Simulation summary

## Au$_{2}$Al$_{3}$Ga [Pn$\bar{3}$m]
GGA-PBEsol results
cell volume per atom: 18 Å³/atom

## InBPSb [R3m]
vdW-DF-C09 results
cell volume per atom: 22 Å³/atom

## ZnTe, at 1.5 GPa
GGA-PBEsol results
cell volume per atom: 27 Å³/atom
measured: ZnTe (F-43m) at ambient pressure: volume 28.22 Å³/atom (diffraction)

## PdIn [Pm$\bar{3}$m]
GGA-PBEsol results
cell volume per atom: 17 Å³/atom